formula; space group; case; theory; result; experimental value
Na2Cu2TeO6; C2/m; -; DFT-r2SCAN; "unit-cell edge length a 5.774 Å; lattice constant b 8.647 Å; unit-cell edge length c 5.943 Å"; a = 5.702, b = 8.657, c = 5.939 Å (295 K, neutron powder diffraction, on the paper's own axes)
MnNiF4; Cmmm; neutral F vacancy (next to 1 Mn and 2 Ni), 24-atom cell; DFT-PBEsol; "average outward relaxation of the first-neighbor shell around the defect 0.004 Å; displacement d_max of the most displaced host atom 0.105 Å"; -
tetragonal WSi2; I4/mmm; (110) surface, 11.3 Å film; DFT-PBEsol; "average nearest-neighbor distance 2.537 Å; slab thickness between the outermost nuclei 9.151 Å; minimum nearest-neighbour distance 2.496 Å"; -
monoclinic FePS₃; No. 12; -; rev-vdW-DF2; V/N 18.6 A^3/atom; volume = 19.57 Å³/atom (diffraction)
Sn6MgZnO8; -; sheet; DFT-r2SCAN; directionally averaged hole effective mass (harmonic mean) 8.255 mₑ; -
monoclinic HfO2; P21/c; (010) surface, 10.4 Å film; DFT-r2SCAN; calculated bandgap 2.26 eV; bulk HfO2 (monoclinic, P21/c): band gap = 5.7 eV
ZrNi4Zn; F-43m; neutral Zr vacancy, 24-atom cell; DFT-PBEsol; electronic DOS in a window of about ±0.4 eV centered on the Fermi energy 0.758 states/eV per atom; -
4H-Ge; P63/mmc; (0001) surface, 6.7 Å film, hydrogen-capped; DFT-PBEsol; excess energy per unit surface area vs. the bulk and free H₂ molecules 0.288 J m⁻²; -